formula  symmetry  case  method  remark  result  measured
titanium monosilicide  Cmmm, no. 65  -  PW91  -  density of states within about 0.2 eV of the Fermi energy 0.586 states/eV per atom; average band velocity magnitude at EF 4.195 10⁵ m/s  -
HfSnS₄  P3m1, no. 156  under biaxial strain of +2% in the (0001) plane, other dimensions fixed  PBE+D3(BJ)  -  CBM effective mass 0.60 m0  -
Ge2N2O  Cmc21  +3% biaxial strain in the (001) plane  mBJ  -  CBM effective mass 0.34 m0  -
hexagonal close-packed iridium  -  -2% equibiaxial strain in (0001)  PET-MAD-S 1.6 (machine-learned potential)  -  mean atomic volume 14.0 Å3/atom  unstrained Ir (Fm-3m): volume 14.15 Å³/atom (diffraction)
rubidium auride  Pm-3m, no. 221  -  PBEsol+SOC  doubtful: the gap is so narrow that the bands may be crossed or inverted  computed minimum direct band gap 1.082 eV  -
rutile TiO2  P42/mnm  -2.4% uniaxial strain along [001], other dimensions held  DFT-PBE  -  computed band gap 1.88 eV  unstrained TiO2 (rutile, P42/mnm): band gap 3.0 eV
orthorhombic nickel monogermanide  -  [001]–[010] shear strain: +1.12%  DFT (LDA)  -  E(ε) − E(0) 0.472 meV/atom; shear stress τ 1.046 GPa  -
WZ indium monoarsenide  -  +1% [1-100] uniaxial strain  DFT-PBE  -  lowest optical-branch frequency at the BZ center (negative for an imaginary mode) 38.52 1/cm  -
TaNb₆C₇  R-3m, no. 166  -  DFT-PBE  -  mean atomic volume 11.3 Å3/atom  -
hexagonal dipraseodymium trioxide  -  -4.5% [1-100] uniaxial strain  DFT-PBE  -  mean lateral strain ε_lat 2.270 %  -
LuInScAlO₆  R3, no. 146  -  DFT-r2SCAN  -  mean atomic volume 11.5 Å3/atom  -
Ga₄PN₃  P-43m, no. 215  under biaxial strain of +2% in the (111) plane, other dimensions fixed  PET-OMAD-S (machine-learned potential)  -  E(ε) − E(0) 11.14 meV/atom; mean biaxial stress (tension positive) 6.381 GPa  -
HfTiNb₂Si₄  Pm, no. 6  +0.75% equibiaxial strain in (100)  PET-OMAD-S (machine-learned potential)  -  mean atomic volume 15.5 Å3/atom  -
Na₅FBr₄  I4/mmm, no. 139  -  SevenNet-0 (machine-learned potential)  -  C44 8.74 GPa; ν (Hill average) 0.316; vL (polycrystal) 3.596 km/s; speed of sound (shear waves, polycrystal) 1.864 km/s; Debye temperature from elastic wave velocities 207.2 K  -
BN  P63/mmc  +1% biaxial strain in the (0001) plane  GW (G₀W₀@PBE)  -  computed minimum direct band gap 5.187 eV  BN (hexagonal (layered), P63/mmc): smallest direct gap 6.42 eV (film, 300 K, photocurrent excitation spectroscopy)
Pb₂AsTaO₆  Amm2, no. 38  -  DFT (LDA)  -  computed band gap 0.76 eV  -
Sr₂TiSnO₆  Fm-3m, no. 225  -  DFT-PBE  doubtful: it includes the strain energy of another functional's geometry  formation energy from the elements -2.58 eV atom⁻¹  -
Sc2InAlN4  Cm  at 10 GPa  DFT-PBE  -  reciprocal of the direction-averaged inverse hole effective mass 0.533 m0  -
Sr2ZrRuO6  Amm2  at 2 GPa  DFT-r2SCAN  -  computed band gap 0.00 eV  -
TiSiS₂  Pmm2, no. 25  +0.5% [100] uniaxial strain  DFT (LDA)  -  mean atomic volume 16.2 Å3/atom  -
HfSiC₂  R3m, no. 160  -  DFT-PBEsol  doubtful  reciprocal of the direction-averaged inverse hole effective mass 1.218 m0  -
ScGa2AlO6  R3  -  DFT-r2SCAN  -  incompressibility 219 GPa  -
Pb₃SiC₂  P3m1, no. 156  P = 0.5 GPa  DFT (LDA)  -  computed band gap 0.00 eV  -
Ti₄NbN₅  Immm, no. 71  -  DFT-PBEsol  -  density 6.155 g/cm3; mean nearest-neighbour distance 2.104 Å; lattice constant a 2.997 Å; b lattice parameter 4.248 Å; c 15.02 Å; avg. NN distance at the Nb site (6 neighbors) 2.154 Å  -